The (001) face of SnCrRh2 (space group I4/mmm, No. 139) (top layer CrSn, then 2 Rh and, on the other side, top layer 2 Rh, then CrSn) was studied in DFT (r2SCAN), where its surface energy averaged over both terminations equals 2.09 J/m^2 and its average isotropic surface stress (positive = tensile) equals 1.1 N/m.
Within r²SCAN+rVV10, Ta2AuS6 (space group C2/m, No. 12) is found to have a layer exfoliation energy of 22.0 meV Å⁻², an exfoliation energy per atom of 74 meV per atom, a Fermi-level DOS of the isolated layer of 0.22 per eV per atom, a work function of the layer of 5.27 eV and a vertical distance between the top and bottom atoms of a layer of 3.69 Å.
Al2Np (space group Fd-3m, No. 227) was studied in DFT (r2SCAN), where its calculated bandgap equals 0.00 eV. Experimentally, it has a band gap of 0 eV (MgCu2 type, metallic, no gap).
The (10-11) face of NaBS2 (space group R-3c, No. 167) (top layer S, then BS) was studied in DFT (r2SCAN), where its position of filled surface states above the valence band edge equals 0.25 eV and its mean of the two principal surface stresses (tension positive) equals -0.1 N/m.
Within DFT (r2SCAN), Be replacing In next to Si replacing In in ZB InP is found to have an E_bind ((Be_In–Si_In)^{×} from Be_In′ + Si_In^{•}, positive = bound) of 0.20 eV.
O vacancy in Hf2ON2 (space group P1) (site 1a at 0.56 0.03 0.78) was studied in r²SCAN with HSE06 band edges (remark: further charges may be stable), where its luminescence band width at 300 K for capture of a hole by the defect with charge +1 equals 0.51 eV.
The (130) face of CuBi2KS4 (space group Cmc21, No. 36) (top layer Cu, then K, from the bulk band edges) was studied in DFT (r2SCAN), where its electron affinity χ equals 3.39 eV.
Within hybrid DFT (HSE06), the (001) face of CaSi2B2O8 (space group P-1, No. 2) (top layer O, then O and O, from the bulk band edges) is found to have an ionization potential (IP) of 8.62 eV.
Sb replacing Te in Hf2TeS6 (space group C2/m, No. 12) (in the growth environment that most promotes this defect) was studied in r²SCAN+rVV10 with HSE06 band edges, where its E_form (EF at midgap) equals -0.27 eV.
Within DD-RSH-CAM, Nb replacing W in WMg3O6 (space group R-3, No. 148) (3a position with (x, y, z) = (0, 0, 0)) is found to have a (+1/0) level relative to the valence band maximum of 1.82 eV, a (+1/0) level's depth below the conduction band minimum of 4.52 eV, a (0/-1) level relative to the valence band maximum of 2.05 eV and a (0/-1) level's depth below the conduction band minimum of 4.28 eV.
Hf vacancy in HfO2 (space group Pca21) was studied in hybrid DFT (HSE06) (remark: v_Hf(-4) may not be converged; v_Hf can rearrange into a lower defect), where its (-2/-4) level relative to the valence band maximum equals 1.99 eV and its (-2/-4) level's depth below the conduction band minimum equals 4.10 eV.
Within DFT (r2SCAN), ilmenite-type NbLiO3 (space group R-3, No. 148) is found to have a mean atomic volume of 11.1 Å3/atom. When NbLiO3 (R-3) is measured, the volume is 11.26 Å³/atom (diffraction).